CN (Pnnm): theory against experiment

Bulk modulus
- calculated, PBEsol: 355.7 GPa
- calculated, HSE06: 379.1 GPa
- calculated, r2SCAN: 360.4 GPa
- calculated, MACE-MPA-0 (machine-learned potential): 282.8 GPa
- calculated, WC: 346.8 GPa
- experiment: 365 GPa (single crystal, single-crystal XRD on decompression)